SnTi2 (space group P63/mmc, hexagonal) by PET-OMAD-S (machine-learned potential) -> volume 17.7 Å³ per atom; vs lab value: volume 17.81 Å³/atom (diffraction)
Sr2Pd2Bi3, (100) film, about 11 Å thick (on the ordered crystal's own axes), with As for the outermost Bi by HSE06 -> work function 2.99 eV
Zr5YN6 (space group C2/m, monoclinic), neutral point defect H_i, supercell of 36 atoms by r²SCAN -> largest shift of a host atom 0.169 Å
GaInSrS4 (space group I222, orthorhombic) by DD-r²SCANH -> onset of strong absorption (10 per μm) 4.785 eV, reflectance at 589 nm 14.64 %, refractive index at 589 nm 2.240, extinction coefficient at 589 nm 0.000, refractive index at 193 nm 3.009, extinction coefficient at 193 nm 1.293
Cr2ZrHf2N5 (space group R-3m, rhombohedral) by r²SCAN -> density of states within about 0.4 eV of the Fermi level 0.256 states/eV per atom, spin polarisation near the Fermi level -14.43 %, largest spin moment on one atom 2.599 μB
CoMnSi2 (space group P4/mmm, tetragonal), neutral point defect Co_Si, 32-atom cell, chemical potentials of the pure elements by r²SCAN -> formation energy 0.88 eV
GaMnLa3Se7 (space group P63, hexagonal), neutral point defect Ga_La, supercell of 24 atoms by PBEsol (remark: not the ground state; doubtful: the moment doesn't fit the electron count, so bands are partly filled on this k-mesh) -> net spin moment of the cell 7.5 μB, largest spin moment on one atom 3.587 μB
CuSbTe (space group Pnma), (110) surface, 8.2 Å film by LDA -> computed band gap 0.54 eV
Cu2AuPd2(001) surface (space group C2/m, monoclinic), slab thickness = 4.3 Å by WC -> density of states within about 0.2 eV of the Fermi level 0.541 states/eV per atom
potassium silver carbonate (space group Pcca, orthorhombic), neutral point defect O_i, supercell of 24 atoms by rSCAN -> net spin moment of the cell 2 μB, largest spin moment on one atom 0.727 μB
Bi2SbGaTe6 (space group Pm) by r²SCAN+rVV10+SOC -> density of states within about 0.2 eV of the Fermi level 0.075 states/eV per atom
Sn2TiS2Se4 (space group P-3m1, trigonal), point defect Sc_Ti, substitution level 1/4 by r²SCAN+D3(BJ) (remark: doubtful) -> substitution energy -0.83 eV